First-principles data

Compound; Symmetry; System; Method; Result; observed
monoclinic InSc2YN4; P2/m, monoclinic; -; DFT (r2SCAN); "a 5.665 Å; lattice parameter b 3.297 Å; c lattice constant 5.725 Å"; -
tetragonal Co4MoTi5; P4/mmm, tetragonal; -; DFT (r2SCAN); "a 3.029 Å; c lattice constant 14.66 Å"; -
tetragonal Ni12CoFe3; P4/mmm, tetragonal; Cu at the Ni position (site 1 of 5), dopant: Cu, 4.17%; DFT (r2SCAN); "a 3.509 Å; c lattice constant 14.06 Å; average distance from the impurity site to the 12 nearest atoms 2.491 Å; relative change in volume per atom 0.276 %"; -
tetragonal AlAgLa4; P4/mmm, tetragonal; -; DFT (r2SCAN); "a 3.915 Å; c lattice constant 11.87 Å; density ρ 6.303 g/cc; average nearest-neighbor distance ⟨dNN⟩ 3.280 Å; shortest interatomic distance 3.265 Å"; -
triclinic Ag2Au10La; P-1, triclinic; Ni at the Au position (site 5 of 6), sublattice concentration 1/20; DFT (r2SCAN); "a 5.551 Å; lattice parameter b 7.233 Å; c lattice constant 7.220 Å; relative change in volume per atom -0.784 %"; -
monoclinic Sr3Li4Si2N6; C2/m, monoclinic; -; DFT (r2SCAN); "a 6.118 Å; lattice parameter b 9.647 Å; c lattice constant 6.193 Å"; a = 6.127 Å (single crystal, 200 K, single-crystal X-ray diffraction, on the paper's own axes)
tetragonal CuBS2; I-42d, tetragonal; -; DFT (PBEsol); "a 4.939 Å; c lattice constant 9.023 Å"; a = 5.044, c = 8.947 Å (powder X-ray diffraction)
θ-CuAl2; -; Mn at the Cu position, dopant: Mn, 6.25%; DFT (r2SCAN); "a 6.026 Å; c lattice constant 4.780 Å; average distance from the impurity site to the 10 nearest atoms 2.540 Å; relative change in volume per atom 0.479 %"; -
AgNb2F12; -; Br at the F position (site 3 of 6) in a sheet, sublattice concentration 1/24; DFT (r2SCAN); "a 5.136 Å; lattice parameter b 6.029 Å; thickness d from the bottommost to the topmost atom 8.230 Å; relative variation of the area per atom 5.534 %"; -
monoclinic Mo3Ta5; C2/m, monoclinic; -; DFT (r2SCAN); "a 10.30 Å; lattice parameter b 3.221 Å; c lattice constant 9.261 Å; density ρ 14.55 g/cc; average nearest-neighbor distance ⟨dNN⟩ 2.749 Å; interaxial angle β in the conventional cell 117.6 deg"; -
monoclinic ZnSn3Cd2O6; Cm, monoclinic; -; r2SCAN+D3(BJ); "a 14.26 Å; lattice parameter b 5.496 Å; c lattice constant 5.442 Å"; -
orthorhombic Al6Fe; Cmcm, orthorhombic; Ni at the Fe position, sublattice concentration 1/4; DFT (r2SCAN); "a 7.375 Å; lattice parameter b 6.435 Å; c lattice constant 8.682 Å; average distance from the impurity site to the 10 nearest atoms 2.546 Å; relative change in volume per atom 0.325 %"; -